Computed values

r2SCAN meta-GGA run on ferrocolumbite (FeNb2O6) finished: bulk modulus = 160 GPa
r2SCAN meta-GGA run on InSbO4 in I41md finished: bulk modulus = 187 GPa
r2SCAN meta-GGA run on LuHO in F-43m finished: bulk modulus = 146 GPa
r2SCAN meta-GGA run on ThAl2Si2 in P-3m1 finished: bulk modulus = 93 GPa
r2SCAN meta-GGA run on SrCr3O4 in Pm-3n finished: bulk modulus = 157 GPa
r2SCAN+U run on Ba2BiCoO6 in I4/mmm finished: bulk modulus = 119 GPa
r2SCAN+U run on HgMn6O13 in P-1 finished: bulk modulus = 106 GPa
r2SCAN+rVV10 run on CdTe in P6_422 finished: bulk modulus = 48 GPa; vs experiment: CdTe (zincblende, F-43m): bulk modulus 42 GPa (powder, high-pressure XRD)
DFT (PBEsol) run on NaScTe in I4/mmm finished: bulk modulus = 34 GPa
r2SCAN meta-GGA run on rock-salt ThN in Fm-3m finished: bulk modulus = 187 GPa; vs experiment: bulk modulus 175 GPa (high-pressure X-ray diffraction)
r2SCAN+rVV10 run on Ba7Zn2In4Sn6Br2 in R-3m finished: bulk modulus = 33 GPa
DFT (PBEsol) run on Sc2NiRu2Si in Cmcm finished: bulk modulus = 180 GPa